As measured, SnSe2 (P-3m1) has a band gap of 1.23 eV (piezoreflectance and absorption). Calculations on 1T-tin(IV) selenide (space group P-3m1, no. 164) with r2SCANh yield a calculated E_gap of 1.09 eV.

Calculations on Ru3O4 (space group Fd-3m, no. 227) (same cell size and shape as Fe3O4) with PBEsol yield an average distance from each atom to its closest neighbor of 1.939 Å and a mean distance between the Ru site and its first-shell neighbors of 1.976 Å.

With PET-OMat-S (machine-learned potential), we obtain for LiAgNiTe2 (space group C2/m) a Hill shear modulus of 11.09 GPa and a VRH-averaged elastic modulus E of 30.44 GPa.

Calculations on YInB2N4 (space group Pmmm) with PBEsol yield a density of states within about 0.2 eV of the Fermi energy of 0.380 states/eV per atom.